Computed values

According to MACE-MPA-0 (machine-learned potential), La2RuGaO6 (P4/mmm) has a volume of 12.3 Å³ per atom.

At the MS2 level, Ti3AlB (Pm-3m, no. 221) shows a volume of 15.4 Å³ per atom.

At the DFT-PBEsol level, ordered In0.5Ga0.25Al0.25As0.75P0.25 (Cm, no. 8) (+2.4% biaxial strain in the (001) plane) shows a volume of 25.3 Å³ per atom.

At the DFT-PBEsol level, Mn2FePtNi12 (Pmmm, no. 47) (+2% biaxial strain in the (010) plane) shows a volume of 11.2 Å³ per atom.

At the DFT-PBEsol level, InScO3 (P63/mmc, no. 194) shows a volume of 12.8 Å³ per atom.

At the PET-OMat-S (machine-learned potential) level, δ′-dititanium nitride (-1.5% biaxial strain in the (100) plane) shows a volume of 12.5 Å³ per atom. Measurements on unstrained Ti2N (I41/amd) find a volume of 12.58 Å³/atom (diffraction).

At the DFT-PBEsol level, Zn4GeSiO8 (P3m1) shows a volume of 10.9 Å³ per atom.

At the DFT-PBE level, B2 RuAl (Pm-3m) (+1.2% uniaxial strain along [001]) shows a volume of 13.6 Å³ per atom. When unstrained RuAl (Pm-3m) is measured, the volume is 13.39 Å³/atom (diffraction).

According to DFT-r2SCAN, YPbPS (P4/mmm, no. 123) has a volume of 24.5 Å³ per atom.

According to BLYP, ordered Hf0.25Ti0.75Si0.5Ge0.5 (Pmm2, no. 25) has a volume of 17.4 Å³ per atom.

According to DFT-PBEsol, GeSc2Se2Te2 (Imm2, no. 44) has a volume of 25.4 Å³ per atom.

According to DFT-PBE, Fe2Ni3 (I4/mmm) has a volume of 11.5 Å³ per atom.

According to DFT-PBEsol, K3Ag3Bi2 (P-6m2, no. 187) has a volume of 30.4 Å³ per atom.

At the rVV10 level, ordered ReSSe0.5Te0.5 (P3m1, no. 156) shows a volume of 21.1 Å³ per atom.

According to CHGNet 0.3.0 (machine-learned potential), V3RuCo2Si3 (Imm2, no. 44) (-1.2% biaxial strain in the (001) plane) has a volume of 14.6 Å³ per atom.

At the PBE+D3(BJ) level, BiVS2Se2 (P3m1, no. 156) shows a volume of 21.5 Å³ per atom.

According to PET-OMAD-S (machine-learned potential), ordered Nb0.25Ta0.75Si (Pmmm, no. 47) (at 5 GPa) has a volume of 15.0 Å³ per atom.

According to DFT-r2SCAN, InGaO3 (R3c, no. 161) (+4.5% uniaxial strain along [0001]) has a volume of 11.3 Å³ per atom. Experimentally, unstrained InGaO3 (P63/mmc) has a volume of 11.42 Å³/atom (diffraction).

At the DFT-PBEsol level, ordered Hf0.5Zr0.5GeO4 (Pmm2, no. 25) shows a volume of 10.5 Å³ per atom.

According to DFT-PBEsol, ordered Ge0.5Si0.5O2 (I41md, no. 109) (+1% biaxial strain in the (001) plane) has a volume of 8.8 Å³ per atom.

At the MACE-MPA-0 (machine-learned potential) level, PbBe3O4 (P-62c) shows a volume of 10.7 Å³ per atom.

According to MACE-MPA-0 (machine-learned potential), nickel chromite (NiCr2O4) (Fd-3m, no. 227) (-2.25% uniaxial strain along [001]) has a volume of 10.6 Å³ per atom. In experiments on unstrained NiCr2O4 (Fd-3m), the volume is 10.24 Å³/atom (302 K, diffraction).

According to PBE+D3(BJ), Ga3PAs2 (P3m1, no. 156) has a volume of 22.3 Å³ per atom.

At the DFT-PBEsol level, ordered Zn2Sn0.5Si0.5O4 (F-43m, no. 216) shows a volume of 10.8 Å³ per atom.

According to MACE-MPA-0 (machine-learned potential), SiGe3C4 (P-43m) (+3% biaxial strain in the (111) plane) has a volume of 12.5 Å³ per atom.

At the DFT-r2SCAN level, indium antimonide (InSb) (P4/mmm, no. 123) shows a volume of 28.9 Å³ per atom. When InSb (F-43m) is measured, the volume is 34.12 Å³/atom (diffraction).

At the rev-vdW-DF2 level, WTaSe2Te2 (P3m1, no. 156) shows a volume of 23.7 Å³ per atom.

According to MACE-MPA-0 (machine-learned potential), Au2In (I4/mmm, no. 139) has a volume of 20.0 Å³ per atom.

At the PET-OMat-S (machine-learned potential) level, B2 MgSc (Pm-3m) (started as Pmma) shows a volume of 23.3 Å³ per atom.

At the DFT-PBEsol level, NbTaRuCo5 (Pmm2, no. 25) shows a volume of 12.0 Å³ per atom.

At the SevenNet-l3i5 (machine-learned potential) level, Na2TaSbO6 (R-3, no. 148) shows a volume of 12.0 Å³ per atom.

According to PET-MAD-S 1.6 (machine-learned potential), Zn4Se2STe (Pm) (-0.75% biaxial strain in the (010) plane) has a volume of 23.1 Å³ per atom.